Simulation summary

formula & symmetry & theory & remark & result & observed \\
\hline
hcp Cd & P63/mmc & OFR2 & - & bulk modulus 53 GPa & bulk modulus = 46.7 GPa (298 K, isothermal) \\
EuF2 & Fm-3m & AM05 & - & lattice constant a 5.794 Å & a = 5.836 Å (fluorite) \\
cubic Na$_{2}$S & - & rev-vdW-DF2 & - & isotropic shear modulus 18.5 GPa; isotropic Young's modulus 45.9 GPa; isotropic Poisson's ratio 0.238; elastic constant C11 55.0 GPa; elastic constant C12 16.3 GPa; elastic constant C13 16.3 GPa & C11 = 81.4 GPa (antifluorite), C12 = 33.4 GPa (antifluorite) \\
iridarsenite (IrAs2) & P21/c & HSE06 hybrid DFT & - & formation energy -0.66 eV/atom & - \\
zinc-blende BeS & - & r²SCANh & - & volume 14.4 Å³/atom & - \\
MoOCl$_{2}$ & C2/m, #12 & B3LYP & it relaxed far from the starting structure & volume 29.4 Å³/atom & - \\
rock-salt YbSe & Fm$\bar{3}$m, #225 & PBE+D3 & - & elastic constant C33 159 GPa; elastic constant C44 29.6 GPa; elastic constant C66 29.6 GPa & - \\
hexagonal ReB$_{2}$ & - & r²SCANh & - & bulk modulus 365 GPa & bulk modulus = 317 GPa (polycrystal, 300 K, resonant ultrasound spectroscopy) \\